Crystal; Symmetry; Case; Method; Cell volume per atom [Å³ per atom]; measured
bismuth monotelluride (BiTe); Fm-3m, #225; -1.5% biaxial strain in the (001) plane; DFT (PBEsol); 31.7; unstrained BiTe (Fm-3m): volume 33.85 Å³/atom (diffraction)
Sn3As4; P-43m; at 1 GPa; MS2; 26.6; -